Simulation summary

Q: What does HSE06 give for a sheet of rhombohedral CrCl3 [R-3] (2 layers)?
A: The maximum local spin moment is 3.006 μB.

When MoSSe (Janus 1H monolayer, P3m1) is measured, the optical gap is 1.75 eV (monolayer, 77 K, photoluminescence).
Task: estimate the HSE06@PBE result for a 2D sheet of MoSSe [#186] (3-layer).
Answer: computed energy band gap 0.8 eV